First-principles data

We ran BLYP on NbTa2Mo (No. 216) and found that its atomic volume is 18.1 Å³/atom.
When Rh5Ir (No. 123) is calculated with DFT-PBEsol, the atomic volume is 13.6 Å³/atom.
When In4BAs4Sb (No. 160) (at 3 GPa) is calculated with optPBE-vdW, the atomic volume is 26.7 Å³/atom.
We ran DFT-PBEsol on InGa3AlSb5 (No. 160) (+1% biaxial strain in the (0001) plane) and found that its atomic volume is 30.3 Å³/atom.
When TiO2 (No. 33) is calculated with r2SCAN+rVV10, the atomic volume is 23.9 Å³/atom. Experimentally, TiO2 (P42/mnm) has a volume of 10.38 Å³/atom (diffraction).
When Ca2Ti2SnSiO10 (No. 5) (+2.25% biaxial strain in the (010) plane) is calculated with DFT (r2SCAN), the atomic volume is 12.8 Å³/atom.
When ZnHfO3 (No. 161) is calculated with DFT (r2SCAN), the atomic volume is 11.5 Å³/atom.
When LuTiGe4 (No. 38) is calculated with r2SCAN+SOC, the atomic volume is 17.9 Å³/atom.